First-principles data

At the hybrid DFT (HSE06) level, barium magnesium orthosilicate [I-4] shows a computed least direct gap of 6.11 eV.
At the DFT (r2SCAN) level, Mg2NiCo2Se5 [P-4m2] shows a density of 4.52 g/cm³, an energy above competing phases of 56 meV/atom, a cohesive energy of 3.74 eV/atom and a states at Fermi level of 0.18 per eV per atom.
According to DFT (r2SCAN), Be3Co2S5 [I-4m2] has a density of 3.21 g/cm³, an energy above competing phases of 26 meV/atom and a cohesive energy of 4.47 eV/atom.
According to hybrid DFT (HSE06), antifluorite lithium telluride has a computed least direct gap of 3.98 eV.
At the DFT (r2SCAN) level, Heusler Rh2NiSn shows a volume of 14.5 Å³/atom. Experiment gives it a volume of 14.44 Å³/atom (diffraction).
According to DFT (r2SCAN), K6BeMoO4F6 [R3m] has a formation energy of -2.80 eV/atom.
At the DFT (r2SCAN) level, Nd2Cr9O10 [P-42m] (remark: 4f moments left out; the magnetic order is undecided) shows a magnetic moment of 0.19 μB/atom.
At the DFT (r2SCAN) level, Cu2Ni7O9 [I4/mmm] shows a strain at the best match to Fe(001) that keeps its symmetry of 1.6 %, a smallest cell that fits Fe(001) within 2% of 8.00 Å², a strain at the best simple match to Fe(001) that keeps its symmetry of 1.6 % and a strain at the best simple match to Fe(001) of 1.6 %.
According to r2SCAN+U, Fe2TeO6 [P42/mnm] has a volume of 10.8 Å³/atom. As measured, it has a volume of 10.69 Å³/atom (diffraction).
At the DFT (r2SCAN) level, KCoO2 [P4/nmm] shows a formation energy of -1.46 eV/atom.
At the DFT (r2SCAN) level, Ta3Ni5Si [P63/mcm] shows a largest atomic moment of 0.44 μB, a magnetisation of 0.34 T, a size of the spin polarisation at Fermi level of 30 % and a lead of parallel spins over the best other order of 9 meV per magnetic atom.
At the DFT (r2SCAN) level, SrGeO4H2 [I-42d] shows a magnetic moment of 0.00 μB/atom.
At the DFT (r2SCAN) level, La2Mn2O3Se2 [I4/mmm] shows a density of 6.09 g/cm³, an energy above competing phases of -7 meV/atom and a cohesive energy of 5.64 eV/atom.
At the r2SCAN+U level, Fe3AlO6 [R32] shows a strain at the best match to Co(0001) that keeps its symmetry of 0.9 %.
At the DFT (r2SCAN) level, CeNiP [P63/mmc] shows a volume of 18.0 Å³/atom.
At the DFT (r2SCAN) level, aluminum oxyfluoride [I4/mmm] shows a density of 3.42 g/cm³, an energy above competing phases of 32 meV/atom and a cohesive energy of 5.96 eV/atom.
At the r2SCAN+rVV10 level, LiCa4SbAs2O [I4/mcm] shows a magnetic moment of 0.00 μB/atom.
According to r2SCAN+U, manganese(II) oxide [Pm-3n] has a computed least direct gap of 0.97 eV.
According to DFT (r2SCAN), MnFeO2 [Cc] has a magnetic moment of 0.25 μB/atom.
According to DFT (r2SCAN), Co5Si2 [C2/m] has a largest atomic moment of 1.96 μB, a magnetisation of 1.08 T, a size of the spin polarisation at Fermi level of 24 % and a lead of parallel spins over the best other order of 64 meV per magnetic atom.
According to r2SCAN+U, iron(III) fluoride [P6/mmm] has a largest atomic moment of 4.09 μB, a magnetisation of 0.00 T and a lead of parallel spins over the best other order of -124 meV per magnetic atom. In the lab, it shows an ordered moment of 4.07 μB (hexagonal tungsten bronze, for Fe, neutron diffraction). In the lab, FeF3 (R-3c) shows a saturation magnetisation of 0.004 T (300 K, weak net moment of antiferromagnet).
According to hybrid DFT (HSE06), YZnPO [R-3m] has a computed band gap of 2.05 eV.
At the hybrid DFT (HSE06) level, BABF [P-62c] shows a computed least direct gap of 8.40 eV. As measured, BaAl(BO3)F2 (P-62c) has an optical gap of 7.52 eV (UV absorption edge).
At the DFT (r2SCAN) level, manganese arsenide [P3m1] shows a formation energy of -0.35 eV/atom. Experimentally, MnAs (P63/mmc) has a formation enthalpy of -59.9 kJ/mol (powder).
At the DFT (r2SCAN) level, Heusler Co2MnSb [Fm-3m] shows a density of 9.18 g/cm³, an energy above competing phases of -22 meV/atom, a cohesive energy of 3.97 eV/atom and a states at Fermi level of 0.20 per eV per atom.
According to DFT (r2SCAN), calcite-type aluminum orthoborate has a formation energy of -2.96 eV/atom.
At the DFT (r2SCAN) level, NaMn2GaO4 [I-4] shows a computed band gap of 1.10 eV.
According to DFT (r2SCAN), Ba3Pb2Fe4O11 [I4/mmm] has a strain at the best match to Fe(001) that keeps its symmetry of 3.5 %, a smallest cell that fits Fe(001) within 2% of 74 Å² and a strain at the best simple match to Fe(001) of 3.5 %.
At the DFT (r2SCAN) level, LaMnSiF [P4/nmm] shows a volume of 18.3 Å³/atom.
At the DFT (r2SCAN) level, VMn [Pm-3m] shows a bulk modulus of 89 GPa.
At the DFT (r2SCAN) level, manganese tantalate [P42/mnm] shows a volume of 11.8 Å³/atom. Measurements on MnTa2O6 (Pbcn) find a volume of 11.71 Å³/atom (diffraction).
According to DFT (PBE), RaFe2AsP [I4mm] has a formation energy of -0.62 eV/atom.